{"formula": "trigonal Hf6CN2", "sg": "P-31m", "case": "point defect V_N⁰, 27-atom cell", "xc": "HSE06", "DOS within ~0.4 eV of EF [states/eV per atom]": 0.539}
{"formula": "orthorhombic Pd4AgAu3Zn2", "sg": "Amm2", "xc": "PET-OMAD-S (machine-learned potential)", "transverse elastic wave velocity in the polycrystal [km s⁻¹]": 1.837, "Debye temperature (elastic) [K]": 249.4}
{"formula": "trigonal RhCo", "sg": "P3m1", "case": "point defect Ag_Rh (site 5 of 7), 14.3% Ag", "xc": "r2SCAN", "a [angstrom]": 2.641, "unit-cell parameter c [angstrom]": 29.48, "⟨d⟩ from the doped site to its 12 NNs [angstrom]": 2.737, "volume change per atom [%]": 1.851}
{"formula": "Cr2GaN", "sg": "R3m", "xc": "HSE06", "remark": "doubtful: differences from other cells or methods may come from unequal k-meshes, smearings or other settings", "maximum local spin moment [μ_B]": 2.277, "observed": "Cr2GaN (P63/mmc): ordered moment = 1.56 μB (for Cr, 6 K, neutron powder diffraction)"}
{"formula": "orthorhombic Ni2CuAgInSn", "sg": "Amm2", "xc": "MACE-MPA-0 (machine-learned potential)", "average volume per atom [Å3/atom]": 17.9}
{"formula": "tetragonal MnPt7Ge2", "sg": "I4/mmm", "case": "(100) facet, 5.9 Å film", "xc": "HSE06", "theoretical energy band gap [eV]": 0.00}
{"formula": "RbMnO6I", "sg": "P312", "case": "neutral Mn interstitial, 27-atom cell", "xc": "PBEsol", "remark": "doubtful: the moment doesn't fit the electron count, so bands are partly filled on this k-mesh", "cell spin magnetic moment [μ_B]": 15.34, "maximum local spin moment [μ_B]": 3.628}
{"formula": "tetragonal PtAgCu2", "sg": "P4/mmm", "xc": "HSE06", "DOS within ~0.4 eV of EF [states/eV per atom]": 0.256}
{"formula": "monoclinic W2NiP3", "sg": "C2/m", "xc": "HSE06", "DOS within ~0.4 eV of EF [states/eV per atom]": 0.319}
{"formula": "monoclinic Ga4PAs2Sb", "sg": "Pm", "case": "point defect V_Sb⁰, 32-atom cell, from the pure elements", "xc": "optB86b-vdW", "remark": "doubtful: it includes the strain energy of another functional's geometry", "defect formation energy [eV]": 1.71}
{"formula": "monoclinic CdHg2C3N6", "sg": "C2/m", "xc": "PET-OMat-S (machine-learned potential)", "remark": "doubtful: the cell and its end members may not have kept one structure", "energy of mixing ΔE_mix (reference states: CdCN2 and HgCN2, both in space group R-3m) [meV atom⁻¹]": -1.315}
{"formula": "GeSbTe3", "case": "point defect S_Te (next to 1 Ge and 2 Sb) in a sheet, 4.17% S", "xc": "PBEsol", "remark": "doubtful", "WF [eV]": 4.92}
{"formula": "monoclinic Ba2NbN3", "sg": "C2/c", "case": "(001) facet, 19.7 Å film", "xc": "HSE12s", "theoretical smallest direct gap [eV]": 2.889}
{"formula": "Y5Pd4In", "sg": "P4/mmm", "case": "(110) surface, 7.4 Å film", "xc": "PBEsol", "WF [eV]": 3.44}
{"formula": "NbWAl6", "sg": "C2/m", "case": "(010) surface, 7.7 Å film", "xc": "AM05", "remark": "doubtful: it includes the strain energy of another functional's geometry", "surface energy γ [J/m²]": 2.11}
{"formula": "hexagonal LaGaBi2", "sg": "P6/mmm", "xc": "HSE06", "DOS within ~0.4 eV of EF [states/eV per atom]": 0.230}
{"formula": "PtAg", "case": "(10-11) film, about 9 Å thick ({20-21} on the underlying hexagonal axes)", "xc": "HSE06", "DOS within ~0.2 eV of EF [states/eV per atom]": 0.568}
{"formula": "rhombohedral Y3VO6", "sg": "R-3", "case": "point defect Cl_O (site 2 of 2), 1 in 24", "xc": "r2SCAN", "remark": "doubtful: the smearing may have much effect on the result", "theoretical gap between the highest occupied and lowest unoccupied levels [eV]": 0.093}
{"formula": "cubic WN (tungsten mononitride)", "sg": "Pm-3m", "case": "point defect O_N, 1 in 12", "xc": "r2SCAN", "DOS within ~0.4 eV of EF [states/eV per atom]": 0.267}
{"formula": "orthorhombic La2Rh3Co2B4", "sg": "Fmmm", "xc": "vdW-DF-cx", "DOS within ~0.4 eV of EF [states/eV per atom]": 0.408}
{"formula": "monoclinic Ni3Te2Se4", "sg": "C2/m", "xc": "HSEsol", "DOS within ~0.2 eV of EF [states/eV per atom]": 0.405}
{"formula": "Mg3SnSTe3", "sg": "Cm", "xc": "MN15", "onset of the high-absorption region (α ≥ 10/μm) [eV]": 3.358, "589 nm reflectivity [%]": 26.08, "refractive index n (λ = 589 nm)": 3.087, "k at 589 nm": 0.000, "refractive index n (λ = 193 nm)": 2.089, "k at 193 nm": 2.523}
{"formula": "tetragonal GaAl4As3Sb2", "sg": "I-4m2", "case": "(100) facet, 6.2 Å film", "xc": "HSE06", "CBM depth below vacuum [eV]": 4.81}
{"formula": "orthorhombic WCo5Pt6", "sg": "Cmmm", "xc": "r²SCAN+rVV10", "total magnetic moment per atom [μB per atom]": 0.89}
{"formula": "AgC2N3", "sg": "Pnma", "case": "Bi substituting for Ag, 25% Bi", "xc": "r²SCAN0", "remark": "doubtful", "theoretical largest Eg near the Fermi energy [eV]": 1.372, "theoretical gap between the highest occupied and lowest unoccupied levels [eV]": 1.372}
{"formula": "tetragonal MgGeP2 (magnesium germanium phosphide)", "sg": "I-42d", "case": "point defect Ag_Mg, 1 in 10", "xc": "HSE06", "theoretical largest Eg near the Fermi energy [eV]": 1.339, "theoretical gap between the highest occupied and lowest unoccupied levels [eV]": 0.217, "cell spin magnetic moment [μ_B]": 1, "maximum local spin moment [μ_B]": 0.136, "observed": "undoped MgGeP2 (sphalerite, F-43m): band gap = 2.0 eV"}
{"formula": "cubic BaCuAs", "sg": "P213", "case": "(001) facet, 16.5 Å film", "xc": "LDA", "remark": "doubtful: it includes the strain energy of another functional's geometry", "surface energy γ [J/m²]": 0.76}
{"formula": "monoclinic K2NbCl2Br4", "sg": "C2/m", "xc": "r2SCAN", "E_form [eV atom⁻¹]": -1.68}
{"formula": "AuCu2Zn", "sg": "I-4m2", "xc": "optB88-vdW", "DOS within ~0.2 eV of EF [states/eV per atom]": 0.292, "average electron speed at the Fermi level [10⁵ m/s]": 11.16}
{"formula": "A15 V3Au", "sg": "Pm-3n", "case": "point defect Sb_Au, 25% Sb", "xc": "PBEsol", "DOS within ~0.4 eV of EF [states/eV per atom]": 1.234}
{"formula": "tetragonal MgNiSi3", "sg": "I4mm", "case": "point defect Si_Mg⁰, 25-atom cell, from the pure elements", "xc": "PBEsol", "defect formation energy [eV]": 1.35}
{"formula": "monoclinic Y2IrSi2", "sg": "C2/m", "xc": "optB86b-vdW", "DOS within ~0.4 eV of EF [states/eV per atom]": 0.604}